TlBiMo2O6 (Pmm2) by rev-vdW-DF2 -> formation energy -1.6 eV/atom
tetragonal AlB3N4 (P-4m2, tetragonal), (110) biaxial strain, ε = +3% by GGA-PBE -> volume 7 Å³/atom
cubic CoNi (Pm-3m, cubic) by PET-OMat-S (machine-learned potential) -> formation energy 0.2 eV/atom
InBP2 (R3m), +1.5% biaxial strain in the (10-10) plane by GGA-PBE -> strain normal to the (10-10) plane -1.093 %
trigonal TaMoS4 (P-3m1, trigonal) by MACE-MPA-0 (machine-learned potential) (remark: doubtful: it includes the strain energy of another functional's geometry) -> formation energy -0.9 eV/atom
InGaO3 (R3c), +1.6% biaxial strain in the (0001) plane by revPBE -> volume 12 Å³/atom [observed: unstrained InGaO3 (P63/mmc): volume = 11.42 Å³/atom (diffraction)]
monoclinic In3Ga2AlSb6 (Cm, monoclinic) by MACE-MPA-0+D3(BJ) (machine-learned potential) -> lowest optical phonon at the zone centre (negative if imaginary) 33.41 cm⁻¹
tetragonal ScTaO4 (P-4m2, tetragonal) by GGA-PBE -> lowest optical phonon at the zone centre (negative if imaginary) -123.7 cm⁻¹
orthorhombic ordered Sn0.5Ge0.25Si0.25 (Pmm2, orthorhombic), (001) biaxial strain, ε = +3% by GGA-PBEsol -> longest distance from Sn to its first shell of neighbours 2.783 Å, strain normal to the (001) plane -2.819 %
tetragonal CrBr2 (P42/mnm, tetragonal) by PBE+D3(BJ) -> magnetic moment 1.3 μB/atom
cubic Ag2Ni2OF6 (Fd-3m, cubic) by PBE+U -> lattice constant a 10.30 Å
trigonal ZnSiCl6 (P-3, trigonal) by AM05 -> electron effective mass 1.56 m_e
t-ZrO2 by rigid-ion Morse (force field) (remark: doubtful) -> volume 11 Å³/atom [observed: volume = 11.13 Å³/atom (diffraction)]
orthorhombic MoW2O9 (Cmmm, orthorhombic), under uniaxial strain of -1.5% in the [001] direction by r2SCAN meta-GGA -> volume 15 Å³/atom
tetragonal ordered Sc0.5In0.5N (P4/mmm, tetragonal) by GGA-PBEsol -> bulk modulus 189 GPa
tetragonal GeSb2Se4 (I-4m2, tetragonal), under an applied pressure of 8 GPa by GGA-PBEsol -> change in volume -10.40 %
orthorhombic BaSnO2 (Cmc21, orthorhombic) by LAK (remark: doubtful: it includes the strain energy of another functional's geometry) -> formation energy -2.1 eV/atom
trigonal Mg4Ta2S9 (P-3c1, trigonal) by MACE-MPA-0 (machine-learned potential) -> volume 20 Å³/atom
rhombohedral CuCNTe (R3m, rhombohedral) by GGA-PBEsol -> elastic Debye temperature 223.2 K
zinc blende Si0.5Ge0.5 (F-43m, cubic) by GGA-PBEsol -> hole mass (harmonic mean over directions) 0.147 m_e
cubic RbH (Fm-3m, cubic), lattice parameters set to KH values by GGA-PBEsol -> calculated smallest direct gap 2.478 eV
bixbyite Al2O3 (Ia-3) by r2SCAN meta-GGA -> electron effective mass 0.38 m_e
monoclinic HfSnSe4 (C2/m, monoclinic), (100) biaxial strain, ε = +2.4% by PBE+D3(BJ) -> longest distance from Sn to its first shell of neighbours 2.824 Å, strain normal to the (100) plane -1.814 %
WVS4 (P-6m2) by SevenNet-0 (machine-learned potential) (remark: doubtful: it includes the strain energy of another functional's geometry) -> formation energy -0.8 eV/atom